wurtzite LiI, -2.25% (0001) biaxial strain by PBE+D3 => calculated VBM–CBM gap 4.49 eV; vs experiment: LiI (P63mc): optical gap = 6.12 eV (film, exciton spectrum)